Computed values

We ran PW91 on NiSi2 (space group Fm-3m, cubic) and found that its volume is 13.5 A^3/atom. When it is measured, the volume is 13.17 Å³/atom (diffraction).
We ran PBE+U on Rb5Fe3O6 (space group I-42d) and found that its volume is 20.8 A^3/atom.
When GeNi6Pd2Si7 (space group Pm, monoclinic) (-1.5% [010] uniaxial strain) is calculated with DFT (PBEsol), the volume is 12.7 A^3/atom.
When CCuGa (space group F-43m, cubic) is calculated with DFT (r2SCAN), the volume is 11.1 A^3/atom.
We ran rigid-ion Morse (force field) on anatase-type O2Sn (-1.5% biaxial strain parallel to (100)) and found that its volume is 12.9 A^3/atom. As measured, unstrained O2Sn (P42/mnm) has a volume of 11.92 Å³/atom (diffraction).
We ran DFT (r2SCAN) on CuAu-I AlAs2Ga (-1% [100] uniaxial strain) and found that its volume is 22.7 A^3/atom.
When cubic perovskite CoO3Sr (space group Pm-3m, cubic) (+1% biaxial strain parallel to (111)) is calculated with DFT (PBEsol), the volume is 11.0 A^3/atom. In experiments on unstrained CoO3Sr (Pm-3m), the volume is 11.23 Å³/atom (diffraction).
When BaBi4Hf2Pd4Sr (space group R3m, rhombohedral) is calculated with DFT (PBEsol), the volume is 25.7 A^3/atom.
When PtLi3Sn4 (space group P2/m) is calculated with PET-OMAD-S (machine-learned potential) (remark: doubtful: it relaxed to a cell whose proportions differ from the given one's by over 8%), the volume is 20.6 A^3/atom.
We ran DFT (r2SCAN) on HfMoN2 (space group P-6m2) (+1% biaxial strain in the (0001) plane) and found that its volume is 10.9 A^3/atom.
We ran SevenNet-0 (machine-learned potential) on Bi4Ca2HfMn (space group P-4m2, tetragonal) (+0.75% biaxial strain parallel to (001)) and found that its volume is 29.2 A^3/atom.
When Ge3Si5 (space group P3m1, trigonal) (-3% biaxial strain parallel to (0001)) is calculated with Tersoff (force field), the volume is 20.0 A^3/atom.
We ran DFT (PBEsol) on CSi7 (space group R3, rhombohedral) (-1.5% [11-20] uniaxial strain) and found that its volume is 15.4 A^3/atom.
When AlB3N2P2 (space group P3m1, trigonal) is calculated with r2SCAN+rVV10, the volume is 11.5 A^3/atom.
We ran PBE+U on CoF6MnNa (space group P42nm, tetragonal) and found that its volume is 12.7 A^3/atom.
We ran SevenNet-0 (machine-learned potential) on CdI2-type Te2V and found that its volume is 26.7 A^3/atom. Measurements on Te2V (C2/m) find a volume of 24.47 Å³/atom (diffraction).
We ran DFT (PBE) on HfN3NbZr (space group Imm2, orthorhombic) and found that its volume is 11.5 A^3/atom.
We ran DFT (PBEsol) on hcp Zn and found that its volume is 14.1 A^3/atom. As measured, it has a volume of 15.21 Å³/atom (diffraction).
We ran TPSS on HfPt6Si6 (space group P6/mmm, hexagonal) (under 10 GPa) and found that its volume is 14.8 A^3/atom.
When SSeZr (space group I212121, orthorhombic) is calculated with DFT (PBE), the volume is 35.0 A^3/atom.
When antifluorite Li2Te is calculated with DFT (PBEsol), the volume is 22.2 A^3/atom. Experimentally, Li2Te (Fm-3m) has a volume of 22.93 Å³/atom (diffraction).
We ran DFT (PBE) on PbSeSnTe (space group P4/mmm, tetragonal) (-3% biaxial strain parallel to (001)) and found that its volume is 29.9 A^3/atom.
When Mg2SnS3 (space group Immm) is calculated with PBE+D3(BJ), the volume is 20.1 A^3/atom.
When TiRuO4 (space group P21/c) (+3% biaxial strain in the (010) plane) is calculated with MACE-MPA-0 (machine-learned potential), the volume is 10.3 A^3/atom.